DFT results

According to GGA-PBE, HfZnP$_2$ [No. 160] (remark: without LO-TO splitting) has a highest phonon wavenumber at q = 0 (without LO–TO splitting) of 362 1/cm.
At the GGA-PBEsol level, Sb [No. 65] shows an atomic volume of 28.7 Å³ per atom. Measurements on Sb (R-3m) find a volume of 29.99 Å³/atom (78 K, diffraction).
According to AM05, TiNbRu2 [P4/mmm] (remark: doubtful: it includes the strain energy of another functional's geometry) has an enthalpy of formation of -0.48 eV/atom.
At the PET-OMat-S (machine-learned potential) level, ordered Sr$_{0.5}$Ca$_{0.5}$CuSb [No. 164] (uniaxial strain ε = -1% along [0001]) shows an atomic volume of 24.7 Å³ per atom.
At the WC level, MoSnS$_2$Se$_2$ [No. 156] (+1.6% (0001) biaxial strain) shows an electronic DOS in a window of about ±0.2 eV centered on the Fermi energy of 0.240 states/eV per atom.
According to GGA-PBEsol, NiPtMo [No. 44] (uniaxial strain ε = +1% along [001]) has an atomic volume of 13.5 Å³ per atom.
According to PET-MAD-S 1.6 (machine-learned potential), Hf$_5$CN$_4$ [No. 166] (uniaxial strain ε = -1.5% along [1$\bar{1}$00]) has an energy relative to the unstrained structure of 2.777 meV atom⁻¹ and a σ$_{uniaxial}$ (tensile > 0) of -4.882 GPa.
According to PET-OMat-S (machine-learned potential), Pb$_3$SnSSe$_2$Te [No. 69] has an atomic volume of 30.1 Å³ per atom.